First-principles data

Crystal  Symmetry  System  observed  Theory  Result
monoclinic Ca7O16SrZn8  Cm, no. 8  -  -  r2SCANh  computed VBM–CBM gap 3.58 eV
trigonal Bi2Ga2Te5  P-3m1, no. 164  (0001)-oriented surface  -  DFT (LDA)  surface energy 0.14 J m⁻²
orthorhombic Al2NiY  Cmcm, no. 63  -  -  DFT-PBEsol  bulk elastic modulus 98 GPa
orthorhombic IrSr3  Cmcm, no. 63  (010)-oriented surface  -  vdW-DF-cx  E_vac − EF 2.85 eV
monoclinic GeRb3Se3  C2/c, no. 15  (010)-oriented surface  -  the study of adsorption in HSE06+D4 (starting from r2SCAN+rVV10's structures)  CO adsorption energy (HSE06+D4) -0.29 eV
cubic AlCu7  Fm-3m, no. 225  -  -  DFT-r2SCAN  net spin moment 0.00 Bohr magnetons per atom
LaMnSi  P4/nmm  -  -  DFT-r2SCAN  shear modulus 41 GPa; E-modulus 100 GPa
Ba24W7TeO48  Fm-3m  -  -  DFT-HSE06  computed VBM–CBM gap 4.22 eV
trigonal Bi2CaMg2  P-3m1, no. 164  -  -  r2SCAN with spin-orbit coupling  relative weight of the Rashba component in the r2SCAN conduction-band-edge spin texture 0.00 %; valley splitting Δv of the valence band edge at the r²SCAN level 0.000 meV
tetragonal IrZn4  I4/m, no. 87  (231)-oriented surface  -  DFT-r2SCAN  surface energy 1.23 J m⁻²
tetragonal CdMg2O4Zn  I-42m, no. 121  (110)-oriented surface  -  r2SCAN+rVV10  semi-local DFT electron affinity (EA) 4.07 eV; ionisation potential from a semi-local functional 5.94 eV
LiIr  Pmmn  (001) surface  -  RPBE  hydrogen adsorption energy calculated with the RPBE functional -0.13 eV; ΔE_ads(CO) at the RPBE level -2.199 eV; RPBE-calculated ΔE_ads(H) − ΔE_ads(CO) 2.07 eV
orthorhombic GeRhTi  Pnma, no. 62  (101)-oriented surface  -  DFT-r2SCAN  E_vac − EF 4.20 eV
CuCdAlS3  Cm  -  -  DFT-HSE06  computed minimum direct band gap 1.94 eV; computed band gap including spin-orbit coupling 1.92 eV; mass per unit volume 3.99 g/cm³; energy relative to competing phases 30 meV/atom
monoclinic Hf3N2Zr  C2/m, no. 12  (10-1)-oriented surface  -  the study of adsorption in HSE06 (starting from r2SCAN's structures)  HSE06 adsorption energy of H -1.602 eV
orthorhombic La2O5Zr  Pnma, no. 62  -  -  r2SCAN+rVV10  enthalpy of formation -3.79 eV/atom
orthorhombic B3La2Na3O9  Amm2, no. 38  -  -  DFT-r2SCAN  shallow-donor binding energy in the hydrogenic effective-mass approximation 103.94 meV; hydrogenic donor radius 6.3 angstrom; static permittivity εs in the screened Coulomb potential of a point charge 11.9
monoclinic Hf6InN3  P21/m, no. 11  (100)-oriented surface  -  DFT-PBEsol  E_vac − EF 3.86 eV
hcp zinc  P63/mmc, no. 194  -  volume = 15.21 Å³/atom (diffraction)  DFT-r2SCAN  volume 14.6 A^3/atom
trigonal F48GeK8Li8Pb7  P312, no. 149  -  -  PBE0  volume 16.5 A^3/atom
rhombohedral NiO56Si8V15  R3, no. 146  -  -  DFT-HSE06  computed VBM–CBM gap 2.09 eV
orthorhombic CdV2O6 (cadmium metavanadate)  Pbcn, no. 60  (010)-oriented surface  -  r2SCAN+rVV10  surface energy 0.71 J m⁻²
triclinic Hf7O16V  P1, no. 1  -  -  r2SCAN0  mass per unit volume 9.57 g/cm³; energy relative to competing phases 29 meV/atom
orthorhombic CoSiV  Pnma, no. 62  (210)-oriented surface  -  DFT-r2SCAN  E_vac − EF 4.83 eV